| crystal | symmetry | functional | remark | calculated band gap [eV] | observed |
|---|---|---|---|---|---|
| HfPd6Pt | P4/mmm | r2SCAN | - | 0.0 | - |
| La6PtAs2Se3 | C2/m | r2SCAN+rVV10 | - | 0.0 | - |
| ordered Mg0.25Hg0.25Zn0.5Se | I-42m | HSE06 | - | 2.0 | - |
| Mg2Se3O8 | C2/c | HSE06 | - | 5.4 | - |
| PuAm4O10 | I4/mmm | HSE06 | - | 0.6 | - |
| Ag2ZnSnTe4 | I-42m | HSE06 | - | 0.4 | - |
| C8H5BrCl3N3 | P2_1/m | HSE06 | - | 3.2 | - |
| Cu3(SeO3)2Cl2 | P-1 | r2SCAN+U | - | 1.7 | - |
| ErHg2 | P6/mmm | r2SCAN | 4f levels left out | 0.0 | - |
| GaTiSe3 | P2_1/m | HSE06 | - | 0.9 | - |
| NaAlH2 | Pm | HSE06 | - | 1.2 | - |
| ScTaPd2Sn2 | Pmn2_1 | r2SCAN | - | 0.5 | - |
| Mo6Fe11C5 | C2/m | r2SCAN | - | 0.0 | - |
| Rh2In2Sn | P-3m1 | HSE06 | - | 0.0 | - |
| C11H18N2O2 | P-1 | HSE06 | - | 5.9 | - |
| Cd2CP2O6Cl2·5H2O | P-1 | HSE06 | - | 5.6 | - |
| Sr3CdF8 | I4/mmm | HSE06 | - | 7.3 | - |
| Ag2Sn3Se4 | C2/m | HSE06 | - | 0.5 | - |
| K2TeI2Cl4 | I4/m | HSE06 | - | 2.5 | - |
| BaEu2ZnO5 | Pnma | HSE06 | - | 3.0 | - |
| RbReO2F4 | P-42_1m | HSE06 | - | 5.1 | - |
| C12H13BrO3 | P2_1 | r2SCAN+rVV10 | - | 4.3 | - |
| Ba2NdPaAs4 | P2/m | HSE06 | 4f levels left out | 0.4 | - |
| BaH2TeO2F4 | Pmn2_1 | HSE06 | - | 6.4 | optical gap = 5.9 eV |
| BaMg4Cu | Pmma | r2SCAN | - | 0.0 | - |
| CdGaAlS4 | I-4 | r2SCAN | - | 3.0 | - |
| Tl3Pb2PaS6 | C2/m | HSE06 | - | 2.5 | - |
| Ag3CuRh2O6 | C2/m | r2SCAN+U | - | 0.0 | - |
| Zr2V2Rh | I4/mmm | r2SCAN | - | 0.0 | - |
| Ruddlesden–Popper Na2Eu2Ti3O10 | - | HSE06 | - | 1.6 | - |
| C20H20N4 | P-1 | HSE06 | - | 3.9 | - |
| HfFeIrGa | F-43m | r2SCAN | - | 0.0 | - |